Simulation summary

| Formula | Space group | lab value | Theory | Remark | Result |
|---|---|---|---|---|---|
| V6O13 | C2/m | volume = 11.49 Å³/atom (diffraction) | vdW-DF2 | - | V/N 12.2 Å³ per atom |
| BaMn2P2 | I4/mmm | - | revTPSS | in its own antiferromagnetic order | net magnetic moment μ 0.00 Bohr magnetons per atom |